As2CsMg4Sb [P4/mmm] by r2SCAN → hole mass (harmonic mean over directions) 1.263 m_e, shear modulus (Hill average) 16.99 GPa, Young's modulus (Hill average) 42.19 GPa, elastic constant C11 75.32 GPa, elastic constant C12 11.47 GPa
C2H6Br5SeTa [Cmc21], +0.8% biaxial strain in the (100) plane by r²SCAN+rVV10 → volume 19.8 Å³ per atom
AlH5Li2 [P4/mmm] by SevenNet-l3i5 (machine-learned potential) (remark: without LO-TO splitting) → highest zone-center phonon 2056 cm⁻¹
BiLu2O2 [I4/mmm], pressurized to 16 GPa by HSE06 → calculated band gap 0.00 eV; vs expt.: BiLu2O2 (ThCr2Si2 type, I4/mmm) at ambient pressure: band gap = 0 eV (a metal, no gap)
Au2P4Pb3Zn2 [P-3m1] by BLYP → calculated band gap 0.00 eV
MgO4V2 [I41/amd], pressurized to 5 GPa by HSE06 (remark: doubtful: differences from other cells or methods may come from unequal k-meshes, smearings or other settings) → largest spin moment on one atom 1.473 μB; vs expt.: MgO4V2 (I41/amd) at ambient pressure: ordered moment = 0.7 μB (for V, neutron diffraction)
NiPd2Ta [I4/mmm] by PBEsol → density 13.42 g/cm³, mean distance to the nearest neighbour 2.673 Å, lattice constant a 3.780 Å, lattice constant c 7.834 Å, mean distance from the Ni site to its 12 nearest neighbours 2.705 Å
NbSe2 [P63/mmc], -3% (0001) biaxial strain by LAK → density of states within about 0.4 eV of the Fermi level 0.559 states/eV per atom
rhombohedral KNbO3 [R3m], -4.5% biaxial strain in the (11-20) plane by LDA (remark: doubtful) → hole mass (harmonic mean over directions) 1.359 m_e
NiSi2Ti [P4/mmm] by AM05 → volume 12.4 Å³ per atom
Na4O5Te [I4] by r2SCAN → volume 12.6 Å³ per atom; vs expt.: Na4O5Te (P-1): volume = 11.88 Å³/atom (diffraction)
AsMgPSn [I212121] by r2SCAN → electron effective mass 0.13 electron masses
AsGaIn3P3 [Cm] by LDA (remark: doubtful: it includes the strain energy of another functional's geometry) → formation energy -0.23 eV per atom
Fe8MnNiPd2 [Pmm2] by HISS → density of states within about 0.4 eV of the Fermi level 0.270 states/eV per atom, spin polarisation near the Fermi level -38.98 %, largest spin moment on one atom 3.803 μB
Cu2GeS2Te [Imm2] by PBEsol → volume 20.5 Å³ per atom
Cu2MnPt [P4/mmm] by LDA → magnetocrystalline anisotropy per volume (positive for an easy axis) -4.255 MJ/m³, orbital moment of the most magnetic element 0.020 μB, Poisson's ratio (Hill average) 0.323, longitudinal speed of sound in a polycrystal 4.937 km/s, transverse speed of sound in a polycrystal 2.526 km/s, elastic Debye temperature 363.4 K
AgAlGaNaO4 [I-4], I-4 configuration, 33% heteroatomic pairs by PBEsol → energy relative to the I-4 order with 100% unlike pairs -2.429 meV/atom
B2CLa [R-3m] by HSE06 → density of states within about 0.4 eV of the Fermi level 0.224 states/eV per atom
AlO4W [Cmmm] by HSE06 → calculated band gap 0.00 eV
MgO6Sr2U [Fm-3m] by HSE06 → formation energy -3.13 eV per atom
CuScSeTe [R3m], -4.5% axial strain in the [11-20] direction by MACE-MPA-0 (machine-learned potential) → volume 27.1 Å³ per atom
In2Ni3PtZr2 [P-4m2] by WC → formation energy -0.53 eV per atom
BaCr2O4 [I41/amd], in the unit cell of BaMo2O4 by r2SCAN → magnetic moment 0.00 μB per atom
FeSbO4 [I41md] by TPSS → density of states within about 0.4 eV of the Fermi level 0.288 states/eV per atom, spin polarisation near the Fermi level -28.45 %, largest spin moment on one atom 2.699 μB